Computed values

* LiCuO2 [I41/a]: HSEsol energy of formation -1.1 eV per atom
* Heusler LaAu2In: GGA-PBE density 11.29 g/cm³, energy above competing phases -44 meV/atom, cohesive energy 3.87 eV/atom, states at Fermi level 0.49 per eV per atom
* CrSi2 [I4/mmm]: GGA-PBE volume 12 Å³ per atom [experiment: CrSi2 (P6422): volume = 12.02 Å³/atom (diffraction)]
* Li7Fe7Mo2O16 [C2/m]: r²SCAN+U energy above competing phases 26 meV/atom
* ZnFeOF3 [Cc]: a study of an altermagnet's splitting in HSE06 (with r²SCAN+U's k-mesh correction) (remark: from a coarse k-mesh) mean altermagnetic splitting in HSE06 0.071 eV
* MoPtSi [P-62m]: GGA-PBE volume 15 Å³ per atom
* TlCu7Se4 [Cm]: HSE computed least direct gap 0.76 eV
* RuP2 (ruthenium diphosphide) [Cmc21]: GGA-PBE net moment 0.0 μB per atom
* Li2CeI6 [P-31m]: r²SCAN+rVV10 net moment 0.0 μB per atom
* Cs3SbBr6 [R-3c]: r²SCAN+rVV10 computed band gap 3.4 eV
* Cu2ZnMn2Se4 [Fmm2]: r²SCAN volume 21 Å³ per atom
* La6OsI10 [P-1]: r²SCAN+rVV10 energy of formation -1.5 eV per atom
* Sr2Ni3 [P-3m1]: r²SCAN density 4.66 g/cm³, cohesive energy 3.56 eV/atom, states at Fermi level 0.64 per eV per atom
* KNbOF3 [P4mm]: GGA-PBEsol energy of formation -2.7 eV per atom
* ZnMnTc2O6 [R3]: r²SCAN net moment 0.5 μB per atom
* Li2HfTeO6 [R3]: r²SCANh volume 11 Å³ per atom